At the r2SCAN level, the Ba-Ni-Ga compound BaNiGa (Pnma) shows a mean atomic volume of 25.8 A^3/atom.
According to r2SCAN, yttrium nickel boride (Y₃Ni₇B₂) (R3̄m) has a mean atomic volume of 13.1 A^3/atom.
According to r2SCAN, Na₃WO₄I (P6₃mc) has a mean atomic volume of 21.8 A^3/atom.
According to PBE, simple hexagonal tin (spin polarization neglected) has a mean atomic volume of 28.4 A^3/atom. In the lab, Sn (I41/amd) shows a volume of 27.06 Å³/atom (298 K, diffraction).
At the HSE06 level, silver gold scandium oxide (AgAuSc₂O₄) (R3̄m) shows a mean atomic volume of 13.8 A^3/atom.
At the r2SCAN+rVV10 level, Cu₃NbTe₂S₂ (Cmm2) shows a mean atomic volume of 22.9 A^3/atom.
According to r2SCAN, yttrium silver selenide (YAgSe₂) (P2₁2₁2₁) has a mean atomic volume of 24.9 A^3/atom.
According to r2SCAN, calcium nickel boride (CaNi₄B) (P6/mmm) has a mean atomic volume of 12.2 A^3/atom. Experiment gives it a volume of 12.68 Å³/atom (diffraction).